DFT results

DFT-PBE predicts that orthorhombic CoRh2Si4 (space group Pnma, #62) has a formation energy of -0.62 eV per atom. MACE-MPA-0 (machine-learned potential) gives an ultrathin sheet of ReMoS4 (uniaxial strain εxx = -0.5%, x ∥ shortest lattice vector) (remark: without LO-TO splitting) a highest zone-center phonon frequency of 439 cm⁻¹. HSE06@PBE predicts that orthorhombic NaAsF4 (space group Cmcm, #63) has a calculated band gap of 6.09 eV. HSE06@PBE predicts that B2AlP3 (space group Imm2) has a calculated smallest direct gap of 1.501 eV. DFT-PBEsol gives rhombohedral Al4NiPt3 (space group R3, #146) a formation energy of -0.95 eV per atom. DFT-PBEsol gives MnHg3 (space group P4/mmm) a net magnetic moment of 0.00 μB per atom. PW91 predicts that MgCdZn2O4 (space group Cm) (-1.5% uniaxial strain along [010]) has a calculated band gap of 0.89 eV. DFT-PBEsol gives monoclinic Sr2SeSO2 (space group Cc, #9) (biaxially strained by +3% in the (001) plane) a longest distance from S to its first shell of neighbours of 1.710 Å and a strain normal to the (001) plane of -2.714 %. DFT-PBEsol gives tetragonal TiPbO2S (space group P4/mmm, #123) (under 7.5 GPa) a lowest optical phonon at the zone centre (negative if imaginary) of -206.7 cm⁻¹. SevenNet-0+D3(BJ) (machine-learned potential) predicts that monoclinic Ga2InScO6 (space group Cm, #8) (biaxially strained by +2% in the (001) plane) has an energy relative to the unstrained cell of 5.853 meV/atom and a mean in-plane stress, positive in tension of 3.908 GPa. optB88-vdW predicts that hexagonal Co6ZrGe3Si3 (space group P-6m2, #187) (under 1.5 GPa) has a density of states within about 0.4 eV of the Fermi level of 0.652 states/eV per atom. PBEsol+D3 predicts that rhombohedral In2PBr (space group R3m, #160) has a volume of 30.3 Å³ per atom. DFT-r2SCAN gives tetragonal Mo2La3N3O4 (space group I-4m2, #119) a density of 7.256 g/cm³, a mean distance to the nearest neighbour of 2.147 Å, a lattice constant a of 4.005 Å, a lattice constant c of 20.40 Å and a mean distance from the Mo site to its 5 nearest neighbours of 1.986 Å. r²SCANh predicts that rhombohedral ScFeLa2O6 (space group R-3, #148) (remark: not the ground state) has a largest spin moment on one atom of 4.034 μB. DFT-PBEsol gives TaRu (space group R-3m) a density of states within about 0.2 eV of the Fermi level of 1.170 states/eV per atom and a mean Fermi velocity of 4.297 10⁵ m/s. DFT-PBE gives MgO (space group Cmc21) a volume of 12.1 Å³ per atom. When MgO (Fm-3m) is measured, the volume is 9.35 Å³/atom (300 K, diffraction). DFT-PBE gives hexagonal Be2HgS3 (space group P6_3mc, #186) a mean electron effective mass of 0.24 electron masses. optB88-vdW predicts that CaHfTa2O8 (space group P2) (remark: doubtful) has a hole mass (harmonic mean over directions) of 2.574 m_e. DFT-PBE predicts that trigonal W2HfCN2 (space group P-3m1, #164) (remark: doubtful: it includes the strain energy of another functional's geometry) has a formation energy of -0.40 eV per atom. DFT-PBEsol predicts that tetragonal lead metastannate (space group I4/m, #87) (biaxially strained by -1% in the (001) plane) has a lattice constant a of 13.06 Å, a lattice constant c of 3.937 Å, a density of 7.394 g/cm³, a mean distance to the nearest neighbour of 2.039 Å, a shortest distance from Sn to its first shell of neighbours of 1.957 Å and a longest distance from Sn to its first shell of neighbours of 2.187 Å. In the lab, unstrained PbSnO3 (phase not stated) shows a density of 8.1 g/cm³. DFT-PBEsol predicts that cubic ZnMn (space group Pm-3m, #221) has a net magnetic moment of 1.40 μB per atom. DFT-r2SCAN predicts that orthorhombic ordered In0.5Al0.5P0.5Sb0.5 (space group Pmm2, #25) (biaxially strained by -1.5% in the (010) plane) has a volume of 26.7 Å³ per atom. PW91 predicts that CaCN2 (space group R-3m) (+1.5% shear strain between [0001] and [1-100]) has a mean electron effective mass of 0.62 electron masses. DFT-PBE predicts that tetragonal SnAuNi2 (space group P4/mmm, #123) has an elastic Debye temperature of 251.1 K.